Simulation summary

Calculations on a Ge2Si3(110) slab [C2/m] (7.7 Å film, hydrogen-capped) with PBEsol yield a conduction band minimum below the vacuum level of 3.38 eV.
Calculations on a (100) thin film of CoB (about 8 Å thick, with Ni for the outermost Co) with PBE yield a work function φ of 4.55 eV.
Calculations on a neutral vacant Al site (site 3 of 3) in Al4Cu2CoIr [Cmm2] (32-atom cell, from the pure elements) with r2SCAN yield a ΔEf of 2.94 eV.
Experimentally, ZnS (phase not stated) has an ionisation energy of 7.5 eV (photothreshold). Calculations on the (10-10) surface of 6H-ZnS [P63mc] (7.7 Å film) with PBEsol yield an E_vac − E_VBM of 5.11 eV.
With LDA, we obtain for an isolated sheet of As2S3 an E_vac − E_VBM of 5.72 eV.
With AM05, we obtain for Fe4SrSb12 [Im-3] a maximum local spin moment of 0.584 Bohr magnetons.
Experimentally, bulk Ta (Im-3m) has a band gap of 0 eV (a metal, no gap). With PBEsol, we obtain for a bcc Ta(001) slab (14.8 Å film) a theoretical electronic band gap of 0.00 eV.
With PBEsol, we obtain for SnSiGe2 [P3m1] an atomic volume of 24.9 Å³ per atom.
With r2SCAN, we obtain for HfZr3Ga2 [Fmm2] an E_form of -0.52 eV atom⁻¹.
Calculations on a HfCs2S3(010) slab [P21/m] (3.9 Å film) with PET-MAD-S 1.6 (machine-learned potential) yield an E_surf of 0.16 J m⁻².
Calculations on Nb2AsP [Imm2] with PET-OMAD-S (machine-learned potential) yield an atomic volume of 16.4 Å³ per atom.
With MACE-MPA-0 (machine-learned potential), we obtain for AlInCu2O4 [P-3m1] (remark: without LO-TO splitting) a maximum zone-center phonon frequency (no LO-TO splitting) of 711 cm⁻¹.
Calculations on Nb at the Hf position (site 2 of 2) in Hf2GeSiO8 [I-4] (1 in 4) with PBE (remark: doubtful) yield a maximum local spin moment of 0.770 Bohr magnetons.
With PBEsol, we obtain for Ni3FeAgLiO8 [R3m] (remark: doubtful: the cell and its end members may not have kept one structure) a mixing enthalpy with respect to R-3m Li2FeNi3O8 and R-3m Ag2FeNi3O8 of 13.93 meV per atom.
With r2SCAN+D3(BJ), we obtain for a neutral I interstitial in Y2GeI2 [R-3m] (35-atom cell, from the pure elements) (remark: doubtful: it includes the strain energy of another functional's geometry) a ΔEf of 2.33 eV.
Experimentally, Mg (P63/mmc) has a volume of 23.79 Å³/atom (diffraction). With r2SCAN+D3(BJ), we obtain for Mg [Im-3m] an atomic volume of 22.0 Å³ per atom.
With r2SCAN, we obtain for a rocksalt NbC(001) slab [Fm-3m] (4.4 Å film) a N(E) within ~0.2 eV of EF of 0.341 states/eV per atom.
Calculations on C substituting for B in V5B2Si [I4/mcm] (12.5% C) with PBEsol yield a N(E) within ~0.4 eV of EF of 0.412 states/eV per atom.
With PET-MAD-S 1.6 (machine-learned potential), we obtain for Hf at the Zr position in TiZrN2 [P3m1] (1 in 9) an energy of substitution of -0.07 eV.
With RPBE, we obtain for an IrTiO4(010) slab [Cmmm] (12.9 Å film) (remark: doubtful: it includes the strain energy of another functional's geometry) an E_surf of 0.63 J m⁻².
With PBE+D3(BJ), we obtain for a sheet of CdTiCl6 [C2] (1 layer) a cleavage energy of 0.18 J m⁻².
With GFN1-xTB (tight binding), we obtain for Al4GaInB2P8 [Pm] a Voigt–Reuss–Hill shear modulus of 39.09 GPa, an E_Hill of 101.2 GPa, a frequency of the highest optical mode at Γ in the computed cell of 590.9 cm⁻¹, a mixing enthalpy with respect to Pm GaAl2BP4 and Pm InAl2BP4 of -25.32 meV per atom, an isotropic Poisson ratio (VRH) of 0.295 and a Vickers hardness (empirical model) of 5.902 GPa.
Calculations on Nb at the Hf position (site 2 of 3) in ZrHf3S7Se [P1] (1 in 6) with PBEsol (remark: doubtful: it includes the strain energy of another functional's geometry) yield an energy of substitution of 1.99 eV.
Calculations on a SnPb3SeTe3(110) slab [P4/mmm] (9.7 Å film) with PBE yield an E_vac − E_VBM of 4.19 eV.